Simulation summary

| Formula | Space group | Case | observed | Method | Remark | Highest zone-center phonon frequency [cm-1] |
|---|---|---|---|---|---|---|
| ordered Mg1.5Hg0.5MnS3 | P3m1 | - | - | MACE-MPA-0 (machine-learned potential) | not the ground state; without LO-TO splitting | 342 |
| ZrWSe3Te | P3m1 | pressure: 4 GPa | - | rVV10 | without LO-TO splitting | 285 |
| pyrochlore Lu2V2O7 | - | ε_[110] = +1.2%, uniaxial | - | MACE-MPA-0 (machine-learned potential) | without LO-TO splitting | 649 |
| monoclinic copper germanium sulfide | - | - | - | r²SCAN | without LO-TO splitting | 398 |
| ZnTaVO6 | P1 | +2% biaxial strain in the (001) plane | - | GGA-PBEsol | without LO-TO splitting | 976 |
| magnesium lanthanum tin oxide MgLa2SnO6 | R-3 | ε_[0001] = +2.4%, uniaxial | unstrained MgLa2SnO6 (P21/c): highest zone-centre phonon = 668.6 cm⁻¹ (powder, Raman) | optPBE-vdW | without LO-TO splitting | 633 |
| potassium iridium selenide KIrSe2 | R3m | - | - | GGA-PBEsol | without LO-TO splitting | 221 |
| HfIr3 | Pm-3m | - | - | HSE | without LO-TO splitting | 179 |